* Zr4CN3 (No. 166): GGA-PBE density of states within about 0.2 eV of the Fermi level 0.316 states/eV per atom
* aluminum (Al) (No. 225), (110) surface, 5.6 Å thin film: GGA-PBEsol surface energy 1.09 J/m2; vs experiment: Al (Fm-3m): mean surface energy 0.98 J/m² (solid-vapor surface)
* Ba3Sr3Pb2SO (I-42m): GGA-PBEsol (remark: doubtful: it includes the strain energy of another functional's geometry) energy of mixing from Ba3Sr3Pb2O2 and Ba3Sr3Pb2S2 in the P-4m2 structure 1.033 meV/atom
* MgTe (P63mc), (10-10) surface, 8.0 Å film: PBE0@PBE calculated smallest direct gap 3.514 eV; vs experiment: bulk MgTe (F-43m): band gap 3.5 eV (quoted in the Experimental column of Table 1)
* SnHfS3 (Pnma), (010) surface, 3.7 Å film: LDA ionization energy 6.39 eV
* Al3GaSb4(11-20) surface (No. 160), 11.0 Å thin film: LDA ionization energy 4.82 eV
* GaAlNP (No. 160), Si-for-P substitution, 1 in every 7 substituted: GGA-PBEsol substitution energy 2.24 eV
* SnPb4Se5 (No. 139), In-for-Pb substitution (site 1 of 2), 25% In doping: GGA-PBEsol lattice constant a 4.256 Å, lattice constant c 30.12 Å, mean distance from the doped site to its 6 nearest neighbours 2.978 Å, change in volume per atom -2.469 %
* hexagonal Pd2As(10-10) surface, 11.6 Å thin film: r²SCAN work function 4.82 eV
* AlNb2C MAX phase (No. 194): GGA-PBE density of states within about 0.4 eV of the Fermi level 0.369 states/eV per atom
* CuTaO3 (Cmcm), neutral O vacancy (2-fold site), 30-atom cell, from the pure elements: r²SCAN (remark: doubtful: it relaxed to a cell whose proportions differ from the given one's by over 8%) formation energy 5.65 eV
* H2ZnSiO4 (No. 6), Al-for-Si substitution, 1 in every 4 substituted: WC (remark: doubtful: the moment doesn't fit the electron count, so bands are partly filled on this k-mesh) net spin moment of the cell 0.730 μB, largest spin moment on one atom 0.136 μB
* CdI2-type titanium ditelluride, 2D slab, 4 monolayers: PBE+D3(BJ) mean distance to the nearest neighbour 2.750 Å, height between the outermost atoms 22.78 Å, mean spacing of the layers 6.421 Å
* clausthalite (lead selenide), (110) surface, 6.6 Å thin film: GGA-PBE work function 4.39 eV
* Al2PAs(11-20) surface (No. 156), 11.9 Å thin film: GGA-PBE electron affinity 3.87 eV
* GeSi3C3Sn (No. 156): GGA-PBE density of states within about 0.2 eV of the Fermi level 0.162 states/eV per atom